PET-MAD-S 1.6+D3(BJ) (machine-learned potential) run on W4Se5Te3 (space group Cm, no. 8) (remark: without LO-TO splitting) finished: top optical phonon = 306 cm-1
PBEsol run on α-cesium lead bromide, uniaxial strain ∥ [110]: +2%, transverse dimensions constant (remark: without LO-TO splitting) finished: top optical phonon = 91 cm-1
PET-OMAD-S+D3(BJ) (machine-learned potential) run on In4Se3S (space group P3m1, no. 156) (remark: without LO-TO splitting) finished: top optical phonon = 268 cm-1
GFN1-xTB (tight binding) run on GeSi5 (space group P31m) (remark: without LO-TO splitting) finished: top optical phonon = 444 cm-1
GFN1-xTB (tight binding) run on h-BN (space group P63/mmc), +1% uniaxial strain along [11-20] (remark: without LO-TO splitting) finished: top optical phonon = 1242 cm-1; vs measured: unstrained BN (hexagonal layered (h-BN), P63/mmc): highest zone-centre phonon 1365 cm⁻¹ (powder, Raman spectroscopy)
PBEsol run on ThZn2 (space group P6/mmm, no. 191), +1.2% shear deformation between [1-100] and [11-20] (remark: without LO-TO splitting) finished: top optical phonon = 199 cm-1
PET-OMat-S+D3(BJ) (machine-learned potential) run on 1T-tin diselenide, +1% biaxial strain parallel to (0001) (remark: without LO-TO splitting) finished: top optical phonon = 235 cm-1
PET-OMAD-S (machine-learned potential) run on Ga7AlSb8 (space group P3m1, no. 156) (remark: without LO-TO splitting) finished: top optical phonon = 314 cm-1
PET-OMat-S (machine-learned potential) run on CaZrPt4 (space group F-43m, no. 216) (remark: without LO-TO splitting) finished: top optical phonon = 240 cm-1
r2SCAN run on hexagonal gallium phosphide (remark: without LO-TO splitting) finished: top optical phonon = 375 cm-1; vs measured: GaP (zinc blende, F-43m): highest zone-centre phonon 367 cm⁻¹ (Raman spectroscopy)
PBE run on SiGe (space group P3m1, no. 156), +1.6% biaxial strain parallel to (0001) (remark: without LO-TO splitting) finished: top optical phonon = 458 cm-1; vs measured: Si0.5Ge0.5 (diamond-type random alloy, Fd-3m): highest zone-centre phonon 490 cm⁻¹ (film, 300 K, Raman scattering)
PET-OMat-S+D3(BJ) (machine-learned potential) run on wurtzite indium arsenide (space group P63mc, no. 186) (remark: without LO-TO splitting) finished: top optical phonon = 209 cm-1; vs measured: InAs (P63mc): highest zone-centre phonon 217.2 cm⁻¹ (nanostructure, 78 K, Raman scattering)